Calculated properties

formula, symmetry, system, method, remark, result, experiment
Ni₃AgN, "Pm3̄m, No. 221", -3% biaxial strain in the (001) plane, DFT-PBEsol, -, magnetic moment 0.00 μB per atom, -
SrCaHgGe, "I4̄m2, No. 119", -, WC, -, volume 26.8 Å³ per atom, -
CrAs₂, "Pnnm, No. 58", -, DFT (LDA), not the ground state, magnetic moment 0.67 μB per atom, -
CsMgBiBr₆, "P312, No. 149", -, SevenNet-0 (machine-learned potential), -, volume 42.0 Å³ per atom, -
CdZnS₂, "Cm, No. 8", -, DFT-PBEsol, -, formation energy -0.73 eV per atom, -
Zn2Hg2Se3Te, P3m1, -, Stillinger-Weber (force field), -, volume 26.7 Å³ per atom, -
Sr₃As₂P, "P6̄2m, No. 189", -, HISS+SOC, -, computed band gap 0.95 eV, -
Ga₃AlSb₄, "Amm2, No. 38", -, DFT-r2SCAN, -, lowest optical phonon at the zone centre (negative if imaginary) 45.97 cm⁻¹; mean lattice thermal conductivity at 300 K 35.52 W/(m K); mean lattice thermal conductivity at 300 K with a single isotope of each element 36.25 W/(m K), -
VF₂Cl₂, "P2/c, No. 13", at 4.5 GPa, HSE12, -, magnetic moment 0.20 μB per atom, -
Zr2TiSnS6Se2, Cm, -, DFT-r2SCAN, doubtful: it includes the strain energy of another functional's geometry, energy of mixing from ZrTiS3Se and ZrSnS3Se in the P3m1 structure 23.70 meV/atom, -
ScAl₂Si₂, "P3̄m1, No. 164", -, PET-MAD-S 1.6 (machine-learned potential), -, volume 18.4 Å³ per atom, -
Ag₂SiTe₃, "P2₁/c, No. 14", -, DFT-PBEsol, -, density 6.218 g/cm³; mean distance to the nearest neighbour 2.605 Å; lattice constant a 7.088 Å; lattice constant b 7.264 Å; lattice constant c 14.64 Å; β of the conventional cell 117.4 °, -
InGa3N4, R3m, -, DFT-PBEsol, doubtful, lattice thermal conductivity along the c axis at 300 K 41.22 W/(m K), "In0.25Ga0.75N (alloy, P63mc): thermal conductivity = 2.8 W/(m K) (film, 608 nm, 295 K, time-domain thermoreflectance)"
La2Tl2SSe3, P3m1, -, DFT-PBEsol, -, hole mass (harmonic mean over directions) 0.358 m_e; shear modulus (Hill average) 18.95 GPa; Young's modulus (Hill average) 49.25 GPa; elastic constant C11 66.81 GPa; elastic constant C12 29.62 GPa, -
Mn₂VAl₃, "P4/mmm, No. 123", -, DFT-r2SCAN, -, density of states within about 0.2 eV of the Fermi level 0.509 states/eV per atom; spin polarisation near the Fermi level -34.68 %; shear modulus (Hill average) 91.88 GPa; Young's modulus (Hill average) 223.9 GPa; elastic constant C11 314.8 GPa; elastic constant C12 12.46 GPa, -
Zn₅S₂Te₃, "I4̄m2, No. 119", -, MACE-MPA-0 (machine-learned potential), -, bulk modulus 50 GPa, -